Computed values

Calculations on tetragonal LiCa2C3H (space group P4/mbm, no. 127) with DD-r2SCANH yield a computed band gap of 2.38 eV. Calculations on monoclinic NdTaO4 (space group P21, no. 4) with DFT-HSE06 (remark: 4f levels left out) yield a computed band gap of 5.03 eV. Calculations on LiCaH3 (space group Pm-3m) with evGW0 yield a computed band gap of 3.50 eV. Calculations on hexagonal RbMg2InCl6 (space group P63/mmc, no. 194) with HSE06+D3 yield a computed band gap of 4.84 eV. With DFT-HSE06, we obtain for orthorhombic Rb2LiVO4 (space group Cmc21, no. 36) a computed band gap of 5.62 eV. When it is measured, the band gap is 3.8 eV (orthorhombic Cmc21, powder, UV-vis-NIR diffuse reflectance). Calculations on monoclinic RbK(IO3)2 (space group P21/c, no. 14) with DFT-HSE06 yield a computed band gap of 5.57 eV. With G0W0 with spin-orbit coupling, we obtain for hexagonal Cs2S (space group P63/mmc, no. 194) a computed band gap of 4.16 eV. Calculations on chalcopyrite AgGaTe2 with DFT-HSE06 yield a computed band gap of 1.24 eV. When it is measured, the band gap is 1.32 eV (chalcopyrite, direct). Calculations on hexagonal Sr2Mg2AgP3 (space group P63/mmc, no. 194) with DFT-HSE06 yield a computed band gap of 0.93 eV. Calculations on rhombohedral SrBi2S4 (space group R-3m, no. 166) with DFT-HSE06 yield a computed band gap of 1.94 eV. Calculations on MgAl2GeAs4 (space group I-42m) with r2SCAN+rVV10 yield a computed band gap of 1.43 eV. Calculations on tetragonal LiPbBiF8 (space group I-4, no. 82) with G0W0 with spin-orbit coupling yield a computed band gap of 5.16 eV. With r2SCAN+rVV10, we obtain for monoclinic Sc2Sn3S7 (space group C2/m, no. 12) a computed band gap of 1.14 eV. With GW (G₀W₀@r2SCAN), we obtain for K4B5N5F4 (space group Pc) a computed band gap of 7.10 eV. With DFT-HSE06, we obtain for tetragonal BePdS2 (space group P-4m2, no. 115) a computed band gap of 1.94 eV. Calculations on monoclinic KAsS2 (space group C2/c, no. 15) with DFT-HSE06 yield a computed band gap of 2.54 eV. With DFT-HSE06, we obtain for tetragonal KHf2N3 (space group I4/mmm, no. 139) a computed band gap of 2.54 eV. Calculations on rhombohedral TlIrI6 (space group R-3m, no. 166) with rev-vdW-DF2 yield a computed band gap of 0.21 eV. With DFT-HSE06, we obtain for hexagonal Na2LiP (space group P63/mmc, no. 194) a computed band gap of 1.54 eV. Calculations on rhombohedral LiScSe2 (space group R-3m, no. 166) with G0W0 with spin-orbit coupling yield a computed band gap of 2.46 eV. Calculations on monoclinic YInSb2O8 (space group P2, no. 3) with DFT-r2SCAN yield a computed band gap of 2.55 eV. Calculations on trigonal TcRh3 (space group P-3m1, no. 164) with DFT-r2SCAN yield a computed band gap of 0.00 eV. Calculations on monoclinic NaHg2TaF8 (space group P2/m, no. 10) with DFT-HSE06 yield a computed band gap of 4.79 eV. Calculations on cubic Y3Au3Bi2Sb2 (space group I213, no. 199) with DFT-r2SCAN yield a computed band gap of 0.67 eV. With DD-r2SCANH with spin-orbit coupling, we obtain for tetragonal Hg2SiTe4 (space group I-4, no. 82) a computed band gap of 1.03 eV. Calculations on tetragonal VW (space group P4/nmm, no. 129) with DFT-r2SCAN yield a computed band gap of 0.00 eV. With DFT (LDA), we obtain for rhombohedral NaVO3 (space group R3c, no. 161) a computed band gap of 2.02 eV. Experimentally, NaVO3 (C2/c) has a band gap of 3.1 eV (powder, 295 K, diffuse reflectance). With DFT-HSE06, we obtain for cubic Sr2Si (space group Fm-3m) a computed band gap of 0.77 eV. With DFT-HSE06, we obtain for rhombohedral Li7Zn6BeN7 (space group R3, no. 146) a computed band gap of 2.36 eV. With DFT-r2SCAN, we obtain for tetragonal SrCaSi (space group P4/nmm, no. 129) a computed band gap of 0.61 eV. Calculations on trigonal Ca3N (space group P-3m1, no. 164) with DFT-r2SCAN yield a computed band gap of 0.00 eV. With DFT-HSE06, we obtain for orthorhombic HoCuS2 (space group Pnma, no. 62) (remark: 4f levels left out) a computed band gap of 2.62 eV.